monoclinic ordered Zr0.25Ti0.75Si0.75Ge0.25 in Pm, +3.6% biaxial strain in the (001) plane by DFT (r2SCAN) => mean atomic volume 16.5 Å3/atom
hexagonal Ga2PBr in P-6m2 by rev-vdW-DF2 => mean atomic volume 29.9 Å3/atom
LuTl3 in Pm-3m by MACE-MPA-0 (machine-learned potential) => mean atomic volume 26.4 Å3/atom [measured: volume = 24.94 Å³/atom (diffraction)]
KAuSeO6 in P312, at 8 GPa by DFT (PBE) => mean atomic volume 13.5 Å3/atom
tetragonal niobium(V) oxide in I4/mmm by DFT (PBE) => mean atomic volume 19.1 Å3/atom [measured: Nb2O5 (C2/c): volume = 11.91 Å³/atom (diffraction)]
orthorhombic MoW2Si6 in C222, -1% biaxial strain in the (010) plane by PET-OMAD-S (machine-learned potential) => mean atomic volume 13.1 Å3/atom
tetragonal LaYN2 in P4/mmm by LAK => mean atomic volume 17.2 Å3/atom
tetragonal Ga2Pd2Ce in P4/nmm by DFT (r2SCAN) => mean atomic volume 18.9 Å3/atom
B2 ScAl in Pm-3m by DFT (PBEsol) => mean atomic volume 18.7 Å3/atom
cubic Ni2CoRu in F-43m by DFT (PBE) => mean atomic volume 12.0 Å3/atom
cubic rubidium lead triiodide by SCAN => mean atomic volume 50.2 Å3/atom
cubic ordered Hf0.5Zr0.5 in Pm-3m, at 3 GPa by DFT (PBEsol) => mean atomic volume 20.9 Å3/atom
SnGeSi in Imm2, +2% uniaxial strain along [100] by GFN1-xTB (tight binding) => mean atomic volume 26.1 Å3/atom
ScNbO4 in P-4m2, at 2 GPa by DFT-LDA => mean atomic volume 9.9 Å3/atom
copper by DFT (PBE) => mean atomic volume 12.1 Å3/atom [measured: volume = 11.81 Å³/atom (diffraction)]
L12 Ru3Nb by rVV10 => mean atomic volume 15.1 Å3/atom